{"formula": "orthorhombic Mg2Zn3O5", "sg": "Imm2", "case": "+1.2% biaxial strain in the (010) plane", "expt.": "Zn0.6Mg0.4O (alloy, wurtzite, P63mc): optical gap = 4.35 eV (film, 298 K, approximate, excitonic absorption edge, barrier layers, optical transmittance)", "xc": "RPBE", "calculated minimum vertical band gap [eV]": 1.610}
{"formula": "trigonal AgBiNF", "sg": "P3m1", "xc": "optB88-vdW", "effective mass of electrons [m0]": 0.75}
{"formula": "TiCrAlC", "sg": "P-3m1", "case": "+2% biaxial strain in the (0001) plane", "xc": "PBEsol", "calculated bandgap energy [eV]": 0.0}
{"formula": "TiBr2", "case": "sheet", "xc": "LDA", "valence band maximum below the vacuum level [eV]": 4.5}
{"formula": "GaAlO3", "sg": "Pmn21", "case": "+1% biaxial strain in the (001) plane, other dimensions held", "xc": "PBEsol", "strain energy per atom [meV atom⁻¹]": 0.646, "mean in-plane normal stress in the tension-positive convention [GPa]": 1.357}
{"formula": "orthorhombic In2Al2As3P", "sg": "Amm2", "xc": "r²SCAN+rVV10", "remark": "doubtful: it includes the strain energy of another functional's geometry", "ΔE vs. Fmm2 order [meV atom⁻¹]": 2.703}
{"formula": "monoclinic Pb5SnSe6", "sg": "P2/m", "case": "-0.8% biaxial strain in the (010) plane", "xc": "PBE", "remark": "doubtful: the gap is so narrow that the bands may be crossed or inverted", "calculated minimum vertical band gap [eV]": 0.107}
{"formula": "monoclinic MgCo3O4", "sg": "Pm", "xc": "PBEsol", "D_calc [g/cm3]": 4.983, "⟨d_NN⟩ [Å]": 1.910, "a-axis length [Å]": 5.065, "unit cell dimension b [Å]": 3.165, "c lattice constant [Å]": 5.511, "conventional unit cell angle β [degrees]": 90.61}
{"formula": "tetragonal Hg5Se4Te", "sg": "I-4m2", "case": "+2% uniaxial strain along [001]", "xc": "PBEsol", "strain energy per atom [meV atom⁻¹]": 0.816, "longitudinal stress in uniaxial tension (+) or compression (−) [GPa]": 0.452}
{"formula": "ilmenite NaBiO3", "sg": "R-3", "expt.": "band gap = 2.6 eV", "xc": "HSE06@PBE", "calculated bandgap energy [eV]": 2.7}
{"formula": "trigonal KMgLaH6", "sg": "P3m1", "xc": "MACE-MPA-0 (machine-learned potential)", "lowest Γ-point phonon frequency excluding acoustic modes (imaginary reported as negative) [cm-1]": -238.4}
{"formula": "trigonal CdZn3S3Se", "sg": "P3m1", "case": "+4.5% biaxial strain in the (0001) plane", "xc": "PBEsol", "V/N [Å³/atom]": 23}
{"formula": "monoclinic SnCSi2O8", "sg": "C2", "case": "-1.5% biaxial strain in the (001) plane", "xc": "PBE", "strain energy per atom [meV atom⁻¹]": 1.530, "mean in-plane normal stress in the tension-positive convention [GPa]": -0.934}
{"formula": "orthorhombic NaOH", "case": "started as Cmcm", "expt.": "formation enthalpy = -426.6 kJ/mol (α, 298 K)", "xc": "SevenNet-l3i5+D3(BJ) (machine-learned potential)", "ΔE_f [eV per atom]": -1.4}
{"formula": "4H-SiC", "case": "-0.8% biaxial strain in the (0001) plane", "expt.": "unstrained SiC (R3m): volume = 10.33 Å³/atom (diffraction)", "xc": "PBEsol+D3(BJ)", "V/N [Å³/atom]": 10}
{"formula": "trigonal CaMg2As2", "sg": "P-3m1", "case": "-0.8% biaxial strain in the (0001) plane", "xc": "PET-OMat-S+D3(BJ) (machine-learned potential)", "strain energy per atom [meV atom⁻¹]": 1.158, "mean in-plane normal stress in the tension-positive convention [GPa]": -1.041}